Q: What does DFT (PBE) give for HfZrSe4 (hafnium zirconium selenide) in P2_1/m ([100] axis strained uniaxially by -1%)?
A: The V/N is 23 Å³ per atom.

Task: estimate the DFT (PBEsol) result for MnCuAlSn in P4mm.
Answer: V/N 15 Å³ per atom

Task: estimate the PET-MAD-S 1.6 (machine-learned potential) result for HfTi2N3 (hafnium titanium nitride) in I4/mmm ((001) in-plane biaxial strain of +0.75%).
Answer: V/N 11 Å³ per atom

Task: estimate the MACE-MPA-0 (machine-learned potential) result for Mg3Y2P4 (magnesium yttrium phosphide) in P-43m.
Answer: V/N 26 Å³ per atom

Task: estimate the DFT (PBEsol) result for natroxalate (NaCO2).
Answer: V/N 12 Å³ per atom
When it is measured, the volume is 11.71 Å³/atom (140 K, diffraction).

Task: estimate the DFT (PBE) result for CdSnSb2 in R3m (-4.5% biaxial strain in the (0001) plane).
Answer: V/N 35 Å³ per atom

Task: estimate the DFT (PBEsol) result for C15 ZrMn2 in Fd-3m.
Answer: V/N 14 Å³ per atom

Task: estimate the DFT (PBEsol) result for Ge3SiO8 in Cmmm ((001) in-plane biaxial strain of +3%).
Answer: V/N 9 Å³ per atom

Q: What does r2SCAN+D3(BJ) give for AuGaSSe in Cm ((001) in-plane biaxial strain of -1%)?
A: The V/N is 22 Å³ per atom.

Q: What does DFT (PBEsol) give for TaNbW2O8 in Pm (+1% uniaxial strain along [001])?
A: The V/N is 11 Å³ per atom.

Q: What does RPBE give for Sn2GeSi in P3m1 (at p = 1.5 GPa)?
A: The V/N is 29 Å³ per atom.

Task: estimate the vdW-DF2 result for La2Sb in I4/mmm.
Answer: V/N 36 Å³ per atom
As measured, it has a volume of 32.32 Å³/atom (diffraction).

Task: estimate the rev-vdW-DF2 result for Ti2CTe2 in I4/mmm.
Answer: V/N 22 Å³ per atom

Q: What does rev-vdW-DF2 give for W4SeTe7 in P3m1?
A: The V/N is 25 Å³ per atom.

Task: estimate the r2SCAN meta-GGA result for ZrCrN2 (zirconium chromium nitride) in P4/mmm ((001) in-plane biaxial strain of +1.5%).
Answer: V/N 11 Å³ per atom

Task: estimate the DFT (PBEsol) result for ScInN2 in P4/mmm.
Answer: V/N 12 Å³ per atom